Computed values

BiAgP₂Se₆ in R3̄, #148 by r2SCAN+rVV10 -> volume per atom 25.7 A^3/atom [observed: volume = 25.30 Å³/atom (293 K, diffraction)]
TiSrSi₂O₇ in Cmcm, #63 by r2SCAN+rVV10 -> volume per atom 12.3 A^3/atom
Ga₃Co₁₃ in Amm2, #38 by r²SCAN -> volume per atom 11.3 A^3/atom
Ir₇Cr₃ in P2₁/m, #11 by r²SCAN -> volume per atom 13.7 A^3/atom
ZnCu₂SiTe₂S₂ in C2, #5 by HSE -> volume per atom 22.5 A^3/atom
In₅Co₂Zr₂Hf₂ in P2/m, #10 by r²SCAN -> volume per atom 20.1 A^3/atom
SrGeTeO₆ in P312, #149 by HSE -> volume per atom 13.5 A^3/atom [observed: volume = 13.34 Å³/atom (diffraction)]
AlPtZr₄ in I422, #97 by r²SCAN -> volume per atom 20.5 A^3/atom
Cu₉BaGe₄ in I4/mcm, #140 by r²SCAN -> volume per atom 14.7 A^3/atom [observed: volume = 14.91 Å³/atom (diffraction)]
GaZnSbTe in R3m, #160 by r2SCAN+rVV10 -> volume per atom 28.3 A^3/atom
V6O13 in C2/m by r2SCAN+U -> volume per atom 11.4 A^3/atom [observed: volume = 11.49 Å³/atom (diffraction)]
CrGe₂ in P6₂22, #180 by r²SCAN -> volume per atom 15.3 A^3/atom
ordered Ga₀.₅Al₀.₅As₀.₅P₀.₅ in R3m, #160 by r2SCAN+rVV10 -> volume per atom 21.4 A^3/atom
PrTeI in Pmmn by HSE -> volume per atom 47.9 A^3/atom
GdDyC4 in Cmmm by GGA-PBEsol -> volume per atom 13.7 A^3/atom
PbPtTe in P213 by r2SCAN+rVV10 -> volume per atom 24.3 A^3/atom
GaBiTe₂ in R3̄m, #166 by r2SCAN+rVV10 -> volume per atom 30.3 A^3/atom
ErAsSe in Pnma, #62 by vdW-DF3-opt2 -> volume per atom 21.4 A^3/atom
Sc₄NiO₈ in Cmmm, #65 by r2SCAN+U+rVV10 -> volume per atom 9.9 A^3/atom
hexagonal dicobalt germanide in P6₃/mmc, #194 by r²SCAN -> volume per atom 11.5 A^3/atom
ZrHfSb in Pnma, #62 by r²SCAN -> volume per atom 22.3 A^3/atom
CuNaTe₂ in P2₁/c, #14 by r2SCAN+rVV10 -> volume per atom 26.2 A^3/atom
AlLiK₂P₂ in Ibam, #72 by HSE06+D3 -> volume per atom 21.3 A^3/atom
Bi₂Se₃O₁₀ in C2/c, #15 by HSEsol -> volume per atom 14.7 A^3/atom [observed: volume = 14.59 Å³/atom (173 K, diffraction)]
W₂BaO₆ in Pnnm, #58 by HSE -> volume per atom 13.7 A^3/atom
PtSc₂As in P2₁/m, #11 by r²SCAN -> volume per atom 19.1 A^3/atom
Y4CoSe3 in Pm-3m by r²SCAN -> volume per atom 23.8 A^3/atom
MoNbSr₂O₆ in C2/m, #12, nonmagnetic calculation by r2SCAN+rVV10 -> volume per atom 12.7 A^3/atom
Y2Ag7 in Cmcm by r²SCAN -> volume per atom 20.0 A^3/atom
ordered In₀.₁₂₅Ga₁.₈₇₅MoO₆ in Fmm2, #42 by r2SCANh -> volume per atom 10.3 A^3/atom
Ag₄ScIr₃S₈O₃₂ in P1̄, #2, nonmagnetic calculation by r2SCANh -> volume per atom 12.8 A^3/atom
Ni₃Ca in R3̄m, #166 by r²SCAN -> volume per atom 14.2 A^3/atom